First-principles data

| compound | symmetry | case | method | remark | result | experiment |
|---|---|---|---|---|---|---|
| tetragonal Ba2CeSnO6 | P4/mmm | - | DFT (PBEsol) | doubtful | orientationally averaged effective hole mass (harmonic average) 0.891 m_e | - |
| cubic TiMo3 | Pm-3n | - | MACE-MPA-0 (machine-learned potential) | - | ΔHf 0.03 eV/atom | - |
| monoclinic TiPdNi2Si4 | Pm | - | DFT-LDA | - | a 5.639 Å; length of lattice vector b 2.954 Å; cell length c 6.309 Å; ρ 6.068 g cm⁻³; average nearest-neighbor distance 2.363 Å; angle β between the conventional lattice vectors a and c 91.01 degrees | - |
| cubic La3Sn | Pm-3m | - | DFT (PBEsol) | without LO-TO splitting | highest-frequency Γ mode without LO–TO splitting 127 1/cm | - |
| Ca2MnGe3 | Pnnm | - | DFT (PBE) | - | largest local magnetic moment (spin contribution) 3.490 Bohr magnetons | - |
| tetragonal Sr2HfRuO6 | I4/m | - | DFT (PBEsol) | - | a 5.616 Å; cell length c 8.038 Å; ρ 7.216 g cm⁻³; average nearest-neighbor distance 2.110 Å | - |
| ScTeCl | - | sheet, +3.6% uniaxial strain in its plane, at right angles to a shortest lattice vector | DFT-LDA | - | VBM depth below vacuum 7.08 eV | - |
| trigonal ordered Ga0.25Al0.75N | P3m1 | - | DFT-LDA | - | theoretical minimum direct band gap 3.199 eV | Ga0.25Al0.75N (alloy, wurtzite, P63mc): band gap 5.25 eV (film, 300 K, deep-UV photoluminescence) |
| tetragonal BaTiO2S | P4/mmm | - | MACE-MPA-0+D3(BJ) (machine-learned potential) | - | lowest zone-centre optic mode frequency (negative when imaginary) -339.4 1/cm | - |
| orthorhombic PtNiSi2 | Pmn2_1 | uniaxial strain ε = +0.75% along [010] | RPBE | - | N(E) within ~0.2 eV of EF 0.273 states/eV per atom | - |
| CuCo5S8 | F-43m | - | DFT (PBE) | - | N(E) within ~0.4 eV of EF 0.563 states/eV per atom | - |
| monoclinic TiW3 | C2/m | uniaxial strain ε = -1% along [010] | EAM (force field) | - | strain-induced change in total energy 1.683 meV atom⁻¹; stress along the uniaxial loading direction (positive for tension) -3.313 GPa | - |
| orthorhombic SnWS4 | Imma | - | DFT (PBE) | - | N(E) within ~0.4 eV of EF 0.375 states/eV per atom | - |
| rhombohedral SbInSe2Te | R3m | - | optB88-vdW | - | volume 29.7 Å3/atom | - |
| ilmenite-type CdTiO3 | - | - | DFT (PBEsol) | - | static dielectric constant ε0 21.6 | static permittivity 27 (powder, in the basal plane, infrared reflectance) |
| antifluorite Li2Te | - | under an applied pressure of 4 GPa | GW (G0W0@PBEsol) | - | theoretical minimum direct band gap 5.036 eV | - |